Task: estimate the DFT-r2SCAN result for LaScP2 (P4/mmm) (on the lattice of LaYP2).
Answer: calculated band gap 0.00 eV

Q: What does DFT-HSE06 give for CaCu3B2 (No. 191)?
A: The density of states within about 0.2 eV of the Fermi level is 0.461 states/eV per atom.

Q: What does DFT-HSE06 give for Tl2Pb2S3 (C2/m)?
A: The calculated smallest direct gap is 1.322 eV.

Task: estimate the optB86b-vdW result for Hf2SnS2Se4 (No. 156) (+3% biaxial strain parallel to (0001), zero out-of-plane strain).
Answer: energy relative to the unstrained cell 18.57 meV/atom and mean in-plane stress, positive in tension 3.900 GPa

Task: estimate the r²SCAN-L result for L21 TiCu2Al (+2% biaxial strain parallel to (110), zero out-of-plane strain).
Answer: density of states within about 0.2 eV of the Fermi level 0.445 states/eV per atom, mean Fermi velocity 4.771 10⁵ m/s, energy relative to the unstrained cell 10.04 meV/atom and mean in-plane stress, positive in tension 6.020 GPa

Q: What does DFT-PBEsol give for Na2CrSnI6 (No. 146)?
A: The volume is 35.5 Å³ per atom.

Q: What does PBEsol+D3(BJ) give for Cs2AlCl5 (No. 123)?
A: The electron effective mass is 0.67 electron masses.

Task: estimate the MACE-MPA-0 (machine-learned potential) result for SrNiGe (No. 129).
Answer: elastic constant C44 26.83 GPa, Poisson's ratio (Hill average) 0.260, longitudinal speed of sound in a polycrystal 3.645 km/s, transverse speed of sound in a polycrystal 2.076 km/s and elastic Debye temperature 242.9 K

Task: estimate the DFT-HSE06 result for ScAlN2 (R-3m) (at 10 GPa).
Answer: calculated band gap 1.78 eV

Task: estimate the DFT-HSE06 result for BaCdAsH (No. 129).
Answer: bulk modulus 38 GPa

Task: estimate the MACE-MPA-0 (machine-learned potential) result for YCu (P63/mmc) (remark: without LO-TO splitting).
Answer: highest zone-center phonon 221 cm⁻¹

Task: estimate the DFT-PBEsol result for KNa2P (No. 225) (remark: doubtful).
Answer: mean electronic relative permittivity 7.096 and long-wavelength refractive index (mean over directions) 2.664

Task: estimate the MACE-MPA-0 (machine-learned potential) result for TlAlPAs (P3m1).
Answer: volume 25.5 Å³ per atom

Task: estimate the DFT-r2SCAN result for WCo (No. 51) (-0.75% isotropic strain within the (001) plane).
Answer: volume 12.7 Å³ per atom

Q: What does DFT-PBEsol give for Na3Li5Te4 (No. 215)?
A: The volume is 26.1 Å³ per atom.

Q: What does PET-OMat-S (machine-learned potential) give for MoNi2Cu (No. 123)?
A: The shear modulus (Hill average) is 79.48 GPa, the Young's modulus (Hill average) is 208.9 GPa, the elastic constant C11 is 317.1 GPa, the elastic constant C12 is 100.9 GPa, the elastic constant C13 is 156.5 GPa and the elastic constant C33 is 231.1 GPa.

Q: What does SOGGA11 give for TiIrRhCu (Pmmm)?
A: The volume is 14.1 Å³ per atom.

Q: What does TASK give for SnMoS2Se2 (P3m1)?
A: The density of states within about 0.4 eV of the Fermi level is 0.298 states/eV per atom.

Task: estimate the AM05 result for AgCuF6 (No. 148) (-1.2% isotropic strain within the (11-20) plane) (remark: doubtful: a missing or small moment may come from starting with too little spin, or none).
Answer: magnetic moment 0.00 μB per atom

Task: estimate the DFT-r2SCAN result for V4WC4 (No. 87).
Answer: lowest optical phonon at the zone centre (negative if imaginary) 113.0 cm⁻¹

Q: What does r²SCAN-L give for Pd2B (No. 58)?
A: The volume is 12.9 Å³ per atom.
As measured, it has a volume of 12.47 Å³/atom (diffraction).

Task: estimate the HLE16 result for KAgCl2 (No. 12).
Answer: calculated band gap 5.31 eV

Task: estimate the DFT-HSE06 result for BaEu3Zn2 (No. 99).
Answer: bulk modulus 17 GPa

Q: What does DFT-HSE06 give for Fe5Ir (No. 12)?
A: The formation energy is -0.19 eV per atom.

Q: What does DFT-PBEsol give for GaAlNAs (R3m)?
A: The volume is 16.0 Å³ per atom.

Task: estimate the DFT-PBEsol result for HfZr2O (No. 65).
Answer: Poisson's ratio (Hill average) 0.263, longitudinal speed of sound in a polycrystal 5.168 km/s, transverse speed of sound in a polycrystal 2.930 km/s and elastic Debye temperature 377.1 K

Task: estimate the r²SCAN+D3(BJ) result for In5GaSe3S3 (P3m1) (+1.5% biaxial strain in the (0001) plane) (remark: without LO-TO splitting).
Answer: highest zone-center phonon 278 cm⁻¹

Q: What does PET-MAD-S 1.6 (machine-learned potential) give for SrThF6 (R-3)?
A: The shear modulus (Hill average) is 8.31 GPa, the Young's modulus (Hill average) is 22.92 GPa, the elastic constant C11 is 44.39 GPa, the elastic constant C12 is 19.06 GPa, the elastic constant C13 is 30.55 GPa and the elastic constant C33 is 38.86 GPa.

Task: estimate the DFT (LDA) result for MnFeAl2 (P4/mmm) (remark: without LO-TO splitting).
Answer: highest zone-center phonon 362 cm⁻¹

Task: estimate the DFT-PBEsol result for Ba2SeH2 (No. 164).
Answer: formation energy -1.12 eV per atom

Q: What does DFT-PBEsol give for Hf3CuAl3Si2 (P-62m) (remark: doubtful)?
A: The phonon-limited resistivity at 300 K is 65.0 μΩ cm.

Q: What does MACE-MPA-0 (machine-learned potential) give for NaBiTi2O6 (No. 44)?
A: The lowest optical phonon at the zone centre (negative if imaginary) is -99.23 cm⁻¹.